{"compound": "C26H26I2N2S3", "space_group": "P-1, no. 2", "method": "rVV10", "mean electron mass [m_e]": 1.70}
{"compound": "Ca1 Cl6 Sn1", "space_group": "R-3, no. 148", "method": "r2SCAN meta-GGA", "bulk modulus [GPa]": 23}
{"compound": "Hf4Ru5Li", "space_group": "P4/mmm", "method": "GGA-PBEsol", "elastic constant C44 [GPa]": 51.97, "Poisson's ratio (Hill average)": 0.318, "longitudinal speed of sound in a polycrystal [km/s]": 4.729, "transverse speed of sound in a polycrystal [km/s]": 2.442, "elastic Debye temperature [K]": 324.9}
{"compound": "O6 Ru1 Sr2 Ti1", "space_group": "Fm-3m, no. 225", "method": "PET-OMat-S (machine-learned potential)", "volume [Å³/atom]": 12.3}
{"compound": "Al1 In1 Se2", "space_group": "I-42d, no. 122", "method": "HSE06 hybrid DFT", "calculated band gap [eV]": 2.03}
{"compound": "YLuCd2P2O2", "space_group": "P2/m", "method": "MACE-MPA-0+D3(BJ) (machine-learned potential)", "energy of formation [eV/atom]": -1.85}
{"compound": "Co1 S6 Ti3", "space_group": "R-3, no. 148", "method": "mBEEF", "remark": "doubtful: it includes the strain energy of another functional's geometry", "energy of formation [eV/atom]": -1.23}
{"compound": "Al1 Mg2 Si2", "space_group": "Immm, no. 71", "system": "+0.8% [010] uniaxial strain", "method": "r2SCAN+D3(BJ)", "volume [Å³/atom]": 17.7}
{"compound": "β-mercury sulfide", "space_group": "F-43m, no. 216", "system": "uniaxial ε_[111] = -3.6%, ε_⊥ = 0", "measured": "HgS (F-43m): optical gap = 0.54 eV (film, absorption edge from transmission and reflection)", "method": "HSE06 hybrid DFT", "calculated smallest direct gap [eV]": 0.437, "energy relative to the unstrained cell [meV/atom]": 10.63, "uniaxial stress, positive in tension [GPa]": -3.525}
{"compound": "Ca4 Ir2 N4 Pt1 Ru1", "space_group": "Fmmm, no. 69", "method": "PET-OMat-S (machine-learned potential)", "shear modulus (Hill average) [GPa]": 53.40, "Young's modulus (Hill average) [GPa]": 136.5, "Poisson's ratio (Hill average)": 0.278, "longitudinal speed of sound in a polycrystal [km/s]": 4.841, "transverse speed of sound in a polycrystal [km/s]": 2.685, "elastic Debye temperature [K]": 348.0}
{"compound": "F5 Hf2 O1", "space_group": "Immm, no. 71", "method": "HSE06 hybrid DFT", "remark": "doubtful: it includes the strain energy of another functional's geometry", "energy of formation [eV/atom]": -3.63}
{"compound": "TiVHf2S8", "space_group": "P-3m1", "method": "rVV10", "energy of formation [eV/atom]": -1.41}